Ge2 Mo1 Ti1 (P4mm)
functional: DFT (r2SCAN)
phonon-limited resistivity at 300 K: 17.7 μΩ cm

hexagonal lithium antimonide
functional: hybrid DFT (HSE06)
computed band gap: 1.07 eV
measured: band gap = 1.0 eV (hexagonal, n-type)

Ge1 Ru2 Ti1 (P4/mmm)
functional: MACE-MPA-0 (machine-learned potential)
lowest optical phonon at the zone centre (negative if imaginary): 131.8 cm⁻¹

Lu3InC (Pm-3m)
functional: optB88-vdW
formation energy: -0.63 eV per atom

Cu2O (Pn-3m), -0.5% biaxial strain in the (001) plane
functional: DFT (PBEsol)
remark: without LO-TO splitting
highest zone-center phonon: 659 cm⁻¹
measured: unstrained Cu2O (cuprite, Pn-3m): highest zone-centre phonon = 605 cm⁻¹ (single crystal, infrared reflectance with Kramers-Kronig transformation)

L12 Ni3Ge, at 8 GPa
functional: DFT (PBEsol)
remark: doubtful
electron-phonon coupling constant λ: 0.096
electrons' mean free path at 300 K: 12.54 nm

antifluorite Rb2S (Fm-3m), +2.4% biaxial strain in the (110) plane
functional: DFT (PBEsol)
computed band gap: 1.92 eV

rhombohedral germanium telluride
functional: PET-OMAD-S (machine-learned potential)
volume: 26.1 Å³ per atom
measured: GeTe (Fm-3m): volume = 27.27 Å³/atom (diffraction)

wurtzite aluminum antimonide
functional: PBEsol+D3(BJ)
remark: doubtful
electron effective mass: 0.15 electron masses
measured: AlSb (zincblende, F-43m): electron mass = 0.39 m_e (X minimum)

Ge1 Si2 Sn1 (P-4m2), -1% biaxial strain in the (001) plane
functional: DFT (LDA)
energy relative to the unstrained cell: 1.938 meV/atom
mean in-plane stress, positive in tension: -1.318 GPa

C15 NaAu2
functional: DFT (LDA)
density of states within about 0.2 eV of the Fermi level: 0.223 states/eV per atom

AlB2-type zirconium diboride (P6/mmm), at 5 GPa
functional: DFT (r2SCAN)
density of states within about 0.2 eV of the Fermi level: 0.093 states/eV per atom
Drude plasma energy (mean over directions): 4.621 eV
Drude plasma energy (in the basal plane): 4.688 eV
Drude plasma energy (along c): 4.482 eV
resistivity times mean free path, ρλ (mean over directions): 22.41 10⁻¹⁶ Ω m²
resistivity times mean free path, ρλ (in the basal plane): 21.78 10⁻¹⁶ Ω m²

PbTiO3 (P4mm), at 12 GPa
functional: HSEsol
computed band gap: 2.59 eV

zinc-blende gallium antimonide
functional: DFT (PBEsol)
shear modulus (Hill average): 30.80 GPa
Young's modulus (Hill average): 77.08 GPa
elastic constant C11: 80.89 GPa
elastic constant C12: 37.00 GPa
elastic constant C44: 38.66 GPa
Poisson's ratio (Hill average): 0.251
measured: shear modulus = 35.4 GPa (zincblende, isotropic polycrystal average), Young's modulus = 88 GPa (zincblende, isotropic polycrystal average), C11 = 89.7 GPa (302 K, ultrasonic pulse-echo), C12 = 40.26 GPa (zincblende, 298 K), C44 = 43.3 GPa (zincblende, single crystal), Poisson's ratio = 0.31 (zincblende)

vacancy-ordered double perovskite Cs2SnCl6 (Fm-3m), +1% biaxial strain in the (001) plane, other dimensions held
functional: DFT (LDA)
electron effective mass: 0.57 electron masses

rock-salt hafnium nitride
functional: PET-OMAD-S (machine-learned potential)
shear modulus (Hill average): 159.6 GPa
Young's modulus (Hill average): 398.4 GPa
elastic constant C11: 582.5 GPa
elastic constant C12: 104.3 GPa
elastic constant C44: 121.1 GPa
highest zone-centre vibration of the computed cell: 518.1 cm⁻¹
measured: shear modulus = 202 GPa (cubic), Young's modulus = 530 GPa (fcc), C11 = 679 GPa (295 K, neutron scattering), C12 = 119 GPa (rock salt), C44 = 150 GPa (295 K, neutron scattering)

Ca1 Pb3 (Pm-3m)
functional: DFT (PBEsol)
remark: doubtful
density of states within about 0.2 eV of the Fermi level: 0.368 states/eV per atom
mean Fermi velocity: 5.384 10⁵ m/s

Al3 As1 P2 (P3m1)
functional: DFT (PBEsol)
formation energy: -0.52 eV per atom

CaYGeH (P-6m2)
functional: PET-OMAD-S (machine-learned potential)
formation energy: -0.53 eV per atom

wurtzite aluminum nitride, +2% biaxial strain in the (0001) plane, other dimensions held
functional: LAK
electron effective mass: 0.31 electron masses

cubic rhenium trioxide, at 10 GPa
functional: SevenNet-0 (machine-learned potential)
lowest optical phonon at the zone centre (negative if imaginary): 107.1 cm⁻¹

CrB-type nickel monoboride, -2.4% biaxial strain in the (100) plane
functional: DFT (PBEsol)
phonon-limited resistivity at 300 K: 9.2 μΩ cm
measured: unstrained NiB (Cmcm): resistivity = 50 μΩ cm (298 K)

rock-salt calcium selenide (Fm-3m), +3% uniaxial strain along [001], other dimensions held
functional: GW (G0W0 from PBE)
computed smallest direct gap: 4.613 eV
measured: unstrained CaSe (NaCl type, Fm-3m): smallest direct gap = 4.9 eV (single crystal, 2 K, direct gap at X point)

Cu2 Pt1 W1 (P4/mmm)
functional: DFT (PBEsol)
remark: doubtful
resistivity from phonons at 300 K (in the basal plane): 53.58 μΩ cm
resistivity from phonons at 300 K (along c): 137.4 μΩ cm
electron-phonon coupling constant λ: 1.560
electrons' mean free path at 300 K: 1.279 nm

Ge1 Pt1 Zr1 (F-43m), -2% biaxial strain in the (111) plane
functional: DFT (PBEsol)
lattice constant a: 6.082 Å
density: 10.61 g/cm³
mean distance to the nearest neighbour: 2.618 Å
shortest distance from Ge to its first shell of neighbours: 2.615 Å
longest distance from Ge to its first shell of neighbours: 2.689 Å
strain normal to the (111) plane: 1.722 %

zinc-blende cadmium telluride, +0.5% biaxial strain in the (001) plane
functional: B3PW91
computed band gap: 1.83 eV
measured: unstrained CdTe (cubic, F-43m): band gap = 1.45 eV

InAlNSb (P3m1)
functional: DFT (PBE)
remark: doubtful
density of states within about 0.2 eV of the Fermi level: 0.193 states/eV per atom
mean Fermi velocity: 5.148 10⁵ m/s

hexagonal molybdenum phosphide, at 2 GPa
functional: PET-OMAD-S (machine-learned potential)
volume: 13.9 Å³ per atom
measured: MoP (P-6m2) at ambient pressure: volume = 14.35 Å³/atom (diffraction)

zinc-blende SiGe (F-43m), -1% biaxial strain in the (001) plane
functional: DFT (PBEsol)
Poisson's ratio (Hill average): 0.224
longitudinal speed of sound in a polycrystal: 6.392 km/s
transverse speed of sound in a polycrystal: 3.810 km/s
elastic Debye temperature: 455.4 K

Mg1 S1 Se1 Zn1 (P3m1)
functional: MS2
hole mass (harmonic mean over directions): 0.575 m_e

B2 LuAu (Pm-3m), +3% biaxial strain in the (001) plane, other dimensions held
functional: DFT (PBEsol)
density of states within about 0.2 eV of the Fermi level: 0.495 states/eV per atom
mean Fermi velocity: 7.020 10⁵ m/s
Drude plasma energy (mean over directions): 5.755 eV
Drude plasma energy (in the basal plane): 5.837 eV
Drude plasma energy (along c): 5.588 eV
resistivity times mean free path, ρλ (mean over directions): 11.63 10⁻¹⁶ Ω m²

BeTe (F-43m), +0.8% biaxial strain in the (001) plane
functional: DFT (PBEsol)
shear modulus (Hill average): 40.79 GPa
Young's modulus (Hill average): 99.38 GPa
energy relative to the unstrained cell: 0.810 meV/atom
mean in-plane stress, positive in tension: 0.858 GPa
Poisson's ratio (Hill average): 0.218